cubic BaFeO3 (Pm-3m, no. 221) | r2SCAN+U | maximum local moment m_max 3.60 μ_B | magnetization 0.75 T | abs((N_↑ − N_↓)/(N_↑ + N_↓)) at E_F 62 % | energy of the lowest non-ferromagnetic order relative to the ferromagnetic state 30 meV per magnetic atom; vs experimental value: saturation moment per atom 0.7 μB (cubic perovskite, powder, in a saturating field, magnetisation)
CaO8V3 (P-1, no. 2) | r2SCAN+U | maximum local moment m_max 0.66 μ_B | magnetization 0.00 T | energy of the lowest non-ferromagnetic order relative to the ferromagnetic state -4 meV per magnetic atom
Fe2Si2Tm (I4/mmm, no. 139) | r2SCAN (remark: 4f moments left out) | maximum local moment m_max 2.56 μ_B | magnetization 0.76 T | abs((N_↑ − N_↓)/(N_↑ + N_↓)) at E_F 7 % | energy of the lowest non-ferromagnetic order relative to the ferromagnetic state 40 meV per magnetic atom
Bi2CoY6 (P-62m, no. 189) | r2SCAN | maximum local moment m_max 1.34 μ_B | magnetization 0.16 T | abs((N_↑ − N_↓)/(N_↑ + N_↓)) at E_F 35 % | energy of the lowest non-ferromagnetic order relative to the ferromagnetic state 21 meV per magnetic atom